First-principles data

With HISS, we obtain for HfTi₅N₆ (P6̄m2) an atomic volume of 9.6 Å3/atom.
Calculations on ordered Cd₀.₅Zn₀.₅Se₀.₅Te₀.₅ (Pmm2) with SOGGA yield an atomic volume of 27.7 Å3/atom.
Calculations on Y₃Zr₃Sb₂As₄ (P1̄) with HSE06 yield an atomic volume of 23.5 Å3/atom.
Calculations on BeCdZn₄S₂TeSe₃ (P1) with PBEsol yield an atomic volume of 21.9 Å3/atom.
With HISS, we obtain for PbHgS2 (P3m1) an atomic volume of 30.0 Å3/atom.
As measured, PdSi (Pnma) has a volume of 14.51 Å³/atom (diffraction). With PET-MAD-S 1.6 (machine-learned potential), we obtain for PdSi (Cmcm) an atomic volume of 15.9 Å3/atom.
With PET-OMat-S (machine-learned potential), we obtain for ZrAl3-type Pd3In (I4/mmm) (+1% uniaxial strain along [001]) an atomic volume of 16.5 Å3/atom.
With SevenNet-l3i5 (machine-learned potential), we obtain for TiNb₂Rh₃ (P4/mmm) an atomic volume of 15.7 Å3/atom.
Calculations on LuZr₂NbO₈ (I4̄) with HSE06 yield an atomic volume of 11.5 Å3/atom.
Calculations on GaAl₂BN₄ (I4̄2m) (-2% biaxial strain parallel to (001)) with vdW-DF2 yield an atomic volume of 9.7 Å3/atom.
Calculations on SrGeF₆ (Fm3̄m) (+1.2% biaxial strain parallel to (111)) with PBEsol yield an atomic volume of 18.6 Å3/atom.
Experiment gives unstrained NiCuSb2 (P-3m1) a volume of 18.26 Å³/atom (diffraction). With PBEsol, we obtain for NiCuSb₂ (P3̄m1) (+1% biaxial strain parallel to (112̄0)) an atomic volume of 18.0 Å3/atom.
With MACE-MPA-0 (machine-learned potential), we obtain for MgZn₅S₂Se₄ (Cm) an atomic volume of 23.1 Å3/atom.
Calculations on CuAgZnSiSe₄ (I4̄) with PBEsol yield an atomic volume of 22.1 Å3/atom.
With HISS, we obtain for ordered Al₀.₅Ga₀.₅P₀.₅As₀.₂₅Sb₀.₂₅ (Pmm2) an atomic volume of 22.7 Å3/atom.
Calculations on Ca2AuSb (Fm-3m) with MS2 yield an atomic volume of 26.0 Å3/atom.
With PBEsol, we obtain for LiTaIrAl (F4̄3m) (+3% biaxial strain parallel to (001)) an atomic volume of 14.7 Å3/atom.
With PBEsol, we obtain for SrRu₂As₂ (I4/mmm) an atomic volume of 19.1 Å3/atom.
Calculations on 3R-NbS₂ (R3m) with rVV10 yield an atomic volume of 20.0 Å3/atom.
Calculations on ScPd₂Zn₂ (P3̄m1) with r²SCAN yield an atomic volume of 17.4 Å3/atom.
With r2SCAN+rVV10, we obtain for HfTe2 (P63mc) an atomic volume of 31.3 Å3/atom.
Calculations on Rb2MnPbS4 (I-42m) with HSE06 (remark: not the ground state) yield an atomic volume of 28.1 Å3/atom.
With rev-vdW-DF2, we obtain for Ag₂HgSiSe₄ (I4̄2m) an atomic volume of 26.6 Å3/atom.
Calculations on BaTiN2 (I-42d) with mBEEF yield an atomic volume of 17.0 Å3/atom.
Calculations on Mg4ZnSe5 (I-4m2) with WC yield an atomic volume of 25.7 Å3/atom.
Experiment gives unstrained Ir (Fm-3m) a volume of 14.15 Å³/atom (diffraction). Calculations on face-centered cubic Ir (-1.5% strain applied along the [111] axis) with GFN1-xTB (tight binding) yield an atomic volume of 15.2 Å3/atom.
In the lab, GeP (C2/m) shows a volume of 20.75 Å³/atom (90 K, diffraction). Calculations on GeP (P3̄m1) with r2SCAN+D3(BJ) (remark: doubtful: it relaxed to a cell whose proportions differ from the given one's by over 8%) yield an atomic volume of 21.5 Å3/atom.
With PBEsol, we obtain for Y₃Lu₅O₄ (C2) an atomic volume of 18.4 Å3/atom.
Experiment gives HgS (F-43m) a volume of 25.05 Å³/atom (diffraction). With revTPSS, we obtain for HgS (R3m) an atomic volume of 26.6 Å3/atom.
In the lab, unstrained C (Fd-3m) shows a volume of 5.67 Å³/atom (diffraction). With LDA, we obtain for diamond (C) (-2.4% biaxial strain parallel to (110)) an atomic volume of 5.3 Å3/atom.
With r²SCAN, we obtain for ordered Cd₀.₅Zn₀.₅Se₀.₂₅Te₀.₇₅ (P3m1) an atomic volume of 30.3 Å3/atom.
Calculations on Ba₃Y (Fm3̄m) with WC yield an atomic volume of 45.1 Å3/atom.